Simulation summary

Formula  Symmetry  Functional  Mean atomic volume [Å³/atom]  observed
As1 Cs1 O4 Pb1  C2  r2SCAN  24.4  -
C1 Cu1 Na1 O3  Ibca  r²SCAN+rVV10  11.0  -
As4 Cd1 Mg1 Si2  Pc  r²SCAN+rVV10  23.5  -
Pt2InSb  Pmma  r2SCAN  20.4  -
Hf1 Mg1 Os2  Fm-3m  PBEsol  15.8  -
Ac1 Na1 O1  P4/nmm  r2SCAN  31.4  -
Ge1 S4 Zn2  I-4  HSE06  21.0  -
TlAgS  Pnma  HSE06  25.3  -
gamma-PdCl2  P21/c  HSE06+D3  21.5  PdCl2 (Pnnm): volume = 23.33 Å³/atom (diffraction)
Al2 Ni1 Zn1  P4/mmm  r2SCAN  13.5  -
Al4 Cu1 Li2 Sc1  P4/mmm  PBE  15.9  -
Ba1 Cd1 Li2 P2  P3m1  r2SCAN  21.3  -
Ba2 Cu1 N2 Rh1  Pmmm  r2SCAN  20.0  -
Pt2Al3  P-3m1  r2SCAN  16.0  -
BaTbFe2O5  Pmma  r2SCAN  12.8  -
F6 Po1 Sr1  R-3  PBEsol  13.9  -
Ge1 Se2  Pna21  r²SCAN+D4  27.0  -
AgBr2  C2/m  vdW-DF3-opt2  27.3  -
Cd2 In1 Y1  P4/mmm  r2SCAN  23.8  -
Li2 Pb1 Se2  P-3m1  r²SCAN+rVV10  22.6  -
Be2 Ca1 Si2  I4/mmm  r2SCAN  15.1  -
Ge1 Hf2 Se1 Te1  R3m  r²SCAN+rVV10  24.2  -
Al1 As1 O4  I-4  r2SCAN  16.4  Al1 As1 O4 (P3121): volume = 13.63 Å³/atom (293 K, diffraction)
In5 Sr3  Cmcm  r2SCAN  31.4  -